DFT results

Calculations on calcium ruthenium trioxide (CaRuO3) in I4/mcm with PBEsol yield a calculated band gap of 0.00 eV. Experimentally, CaRuO3 (Pnma) has a band gap of 0 eV (a metal, no gap).
With revTPSS, we obtain for MgCu2SiSe4 in Pmn21 (-3% uniaxial strain along [100]) a calculated band gap of 1.09 eV.